PET-OMat-S (machine-learned potential) run on PtIr2NiSi4 (Pm) finished: formation energy = -0.6 eV per atom
DFT (r2SCAN) run on Ge2Bi2S5, sheet finished: theoretical smallest direct gap = 0.989 eV
MACE-MPA-0+D3(BJ) (machine-learned potential) run on Ca2ZrPbO6 (P4/mmm) finished: bulk modulus = 146 GPa
PET-MAD-S 1.6+D3(BJ) (machine-learned potential) run on SSeSn (P-3m1), (0001) biaxial strain, ε = +1% finished: volume = 25 Å³ per atom
GFN1-xTB (tight binding) run on C5PbSi4 (R3m), biaxially strained by +2.4% in the (0001) plane, cell otherwise fixed finished: theoretical band gap = 1.5 eV
DFT (PBEsol) run on ordered Cd0.25Zn0.75O (P4/mmm) (remark: doubtful) finished: density of states within about 0.2 eV of the Fermi level = 0.012 states/eV per atom
MACE-MPA-0+D3(BJ) (machine-learned potential) run on ordered Sc0.25In0.5Al0.25N (P-42m) (remark: without LO-TO splitting) finished: highest zone-center phonon frequency = 643 cm⁻¹
CHGNet 0.3.0 (machine-learned potential) run on AlGe2O6Ta (P4/mmm), at 5 GPa finished: volume = 11 Å³ per atom
DFT (PBE) run on O5Pb2S (C2/m) finished: formation energy = -1.4 eV per atom [experiment: formation enthalpy -1157.4 kJ/mol (lanarkite, 298.15 K)]
DFT (LDA) run on VW2N3 (R32), R32 order with 58% unlike pairs finished: density of states within about 0.4 eV of the Fermi level = 0.484 states/eV per atom, energy relative to the R32 order with 67% unlike pairs = 9.204 meV/atom
DFT (LDA) run on ordered Cd0.5Hg0.5S (P3m1), (10-10) biaxial strain, ε = +1.6% finished: theoretical smallest direct gap = 0.220 eV
DFT (PBE) run on Ba2BiTaO6 (P4/mmm) finished: lattice constant a = 4.321 Å, lattice constant c = 8.714 Å, density = 7.763 g/cm³, mean distance to the nearest neighbour = 2.273 Å
DFT (PBEsol) run on AlGa2O6Sc (R3) finished: lattice constant a = 5.040 Å, lattice constant c = 13.41 Å, density = 5.189 g/cm³, mean distance to the nearest neighbour = 1.924 Å, shortest distance from Al to its first shell of neighbours = 1.893 Å, longest distance from Al to its first shell of neighbours = 1.983 Å
DFT (PBE) run on ordered TiSi0.5Ge0.5 (C2/m), (001) biaxial strain, ε = +1% (remark: doubtful) finished: mean Fermi velocity = 3.665 10⁵ m/s
DFT (PBE) run on F6MnRb2 (Fm-3m) finished: net magnetic moment = 0.3 μB per atom
DFT (PBEsol) run on AgZn2GaO4 (P2/m), at 4 GPa finished: lattice constant a = 5.342 Å, lattice constant b = 2.930 Å, lattice constant c = 6.225 Å, density = 7.039 g/cm³, mean distance to the nearest neighbour = 1.994 Å, shortest distance from O to its first shell of neighbours = 1.961 Å
r2SCAN+rVV10 run on ordered Sn0.5Si1.5GeC (Pmm2) finished: density of states within about 0.2 eV of the Fermi level = 0.203 states/eV per atom
GFN1-xTB (tight binding) run on ordered Ge0.25Si0.75C (P3m1), (0001) biaxial strain, ε = -1% finished: volume = 11 Å³ per atom
DFT (PBEsol) run on BiLaO6Sc2 (P3m1) finished: mean electron effective mass = 0.60 electron masses
GW (G0W0 from PBE) run on BrPTi (P3m1), biaxially strained by -1.5% in the (0001) plane, cell otherwise fixed finished: theoretical smallest direct gap = 1.786 eV
DFT (r2SCAN) run on Si4TaTi (P21/m) finished: density of states within about 0.4 eV of the Fermi level = 0.378 states/eV per atom
DFT (PBE) run on Au3Co3Sn2 (R-3m) (remark: doubtful: it relaxed to a cell whose proportions differ from the given one's by over 8%) finished: volume = 18 Å³ per atom
LAK run on ordered ZnS0.5Se0.5 (P3m1), (0001) biaxial strain, ε = -1.6% finished: mean electron effective mass = 0.19 electron masses
DFT (r2SCAN) run on rock-salt BaS finished: bulk modulus = 44 GPa [experiment: bulk modulus 39.42 GPa (powder)]
DFT (PBE) run on ordered Cd0.5Zn0.5SnO3 (R3) finished: hole mass (harmonic mean over directions) = 2.585 m_e
SevenNet-l3i5 (machine-learned potential) run on InTe (I4/mcm), biaxially strained by +3% in the (001) plane, cell otherwise fixed finished: lowest optical phonon at the zone centre (negative if imaginary) = -29.14 cm⁻¹
DFT (PBE) run on rock-salt GeTe, (001) biaxial strain, ε = -3% (remark: doubtful) finished: energy relative to the unstrained cell = 24.92 meV/atom
DFT (PBE) run on Cu6PtRh (P-6m2), (10-10) biaxial strain, ε = +2% finished: lattice constant c = 4.359 Å, density = 10.78 g/cm³, mean distance to the nearest neighbour = 2.592 Å, shortest distance from Cu to its first shell of neighbours = 2.587 Å, longest distance from Cu to its first shell of neighbours = 2.797 Å, strain normal to the (10-10) plane = -2.455 %
PET-MAD-S 1.6 (machine-learned potential) run on Ga2S2Se (Imm2), (100) biaxial strain, ε = +2.4% (remark: without LO-TO splitting) finished: highest zone-center phonon frequency = 327 cm⁻¹
DFT (PBEsol) run on SiGe (P63/mmc) finished: formation energy = 0.3 eV per atom
PBE+rVV10L run on ordered NiGe0.5Si0.5 (Pmc21) finished: theoretical band gap = 0.0 eV
DFT (PBEsol) run on Ge2SnTiO6 (P4mm) finished: hole mass (harmonic mean over directions) = 0.738 m_e